rhombohedral BiFeO3 (R3c), at 20 GPa by PBEsol+U => magnetic moment 0.0 μB/atom [measured: BiFeO3 (perovskite): saturation moment per atom = 0.01 μB (in a saturating field, 5 K, weak ferromagnetism of canted antiferromagnet, epitaxial film, SQUID magnetometry)]
CaZrO₂F₂ (R3m) by GGA-PBEsol => density 4.575 g/cm³, mean distance to the nearest neighbour 2.157 Å, lattice constant a 3.695 Å, lattice constant c 18.53 Å, mean distance from the Zr site to its first shell of neighbours 1.939 Å
AlB₅P₆ (Amm2), under 1.5 GPa by rev-vdW-DF2 => volume 16 Å³/atom
FeMn₂SnO₆ (R3) by r2SCAN+rVV10 (remark: not the ground state; doubtful: it includes the strain energy of another functional's geometry) => formation energy -1.9 eV/atom
AgTe₂Se (I4/mmm), uniaxial [001] strain of -3% by r²SCAN => density of states within about 0.2 eV of the Fermi level 0.499 states/eV per atom, mean Fermi velocity 7.515 10⁵ m/s, uniaxial stress, positive in tension -2.088 GPa
NaSn (P4/mmm) by LDA+SOC => density of states within about 0.2 eV of the Fermi level 0.448 states/eV per atom, mean Fermi velocity 9.585 10⁵ m/s
Sc₂YN₃ (I4/mmm) by LDA => density of states within about 0.2 eV of the Fermi level 0.027 states/eV per atom
InAuS (Cmme) by BLYP => density of states within about 0.2 eV of the Fermi level 0.171 states/eV per atom
Ta₂CS (R-3m) by GGA-PBE => elastic constant C13 163.7 GPa, elastic constant C33 343.3 GPa, elastic constant C44 86.85 GPa, Poisson's ratio (Hill average) 0.297, longitudinal speed of sound in a polycrystal 5.232 km/s, transverse speed of sound in a polycrystal 2.814 km/s
AuAg₃Sn₄ (C2/m), constrained to the AuCu₃Sn₄ lattice by GGA-PBE => density of states within about 0.2 eV of the Fermi level 0.312 states/eV per atom
Sc₆CdB₂Sb (P4/mmm), uniaxial [001] strain of +2.4% by PET-OMAD-S (machine-learned potential) => energy relative to the unstrained cell 5.493 meV/atom, uniaxial stress, positive in tension 3.744 GPa
CsRbGe2Cl6 (P4/mmm) by PET-OMat-S (machine-learned potential) => formation energy -1.5 eV/atom
MnP-type nickel germanide, (001) in-plane biaxial strain of +1.5% by GGA-PBE => longest distance from Ni to its first shell of neighbours 2.827 Å, strain normal to the (001) plane -1.668 %
AgSn₂ (R-3m) by GGA-PBE (remark: doubtful: the k-mesh, or the interpolation on it, may be too coarse) => density of states within about 0.2 eV of the Fermi level 0.412 states/eV per atom, mean Fermi velocity 11.22 10⁵ m/s
Na₂H₈AsPO₁₀ (Pm) by r²SCAN => electron effective mass 0.64 m_e
AlSb (P4/mmm) by LDA (remark: doubtful: it includes the strain energy of another functional's geometry) => formation energy 0.2 eV/atom [measured: AlSb (F-43m): formation enthalpy = -50.4 kJ/mol (298 K)]
Ta₂Nb₂CN₃ (I4/mmm), under 5 GPa by LAK => density of states within about 0.2 eV of the Fermi level 0.443 states/eV per atom
TaMoN₂ (P6₃/mmc), (10-10) in-plane biaxial strain of -0.75% by GGA-PBE => volume 10 Å³/atom
YInGa4Al2N8 (Pm), -1.2% uniaxial strain along [100] by PET-MAD-S 1.6 (machine-learned potential) => volume 12 Å³/atom
ordered Sn₀.₄Si₀.₆ (C2/m), sheared by +1.2% between the [001] and [010] axes by GFN1-xTB (tight binding) => energy relative to the unstrained cell 0.343 meV/atom, shear stress 0.369 GPa
berlinite (aluminum phosphate) by GGA-PBEsol => formation energy -2.7 eV/atom [measured: formation enthalpy = -1734 kJ/mol (hexagonal, 298.15 K)]
Li2SbNbO6 (P4/m) by GGA-PBE (remark: doubtful) => hole mass (harmonic mean over directions) 1.597 m_e
4H-silicon carbide, under 5 GPa by MACE-MPA-0 (machine-learned potential) => volume 10 Å³/atom [measured: SiC (R3m) at ambient pressure: volume = 10.33 Å³/atom (diffraction)]
Sc₂InGaSe₆ (R3), under biaxial strain of +2% in the (0001) plane, other dimensions fixed by GLLB-SC => electron effective mass 0.48 m_e